BaMg4Ge3 (P4/mmm): theory against experiment

Lattice constant a. Measurements give 4.633 Å. Calculations give 4.632 Å with r²SCAN.

Lattice constant c. Experiment gives 8.746 Å. Calculations give 8.733 Å with r²SCAN.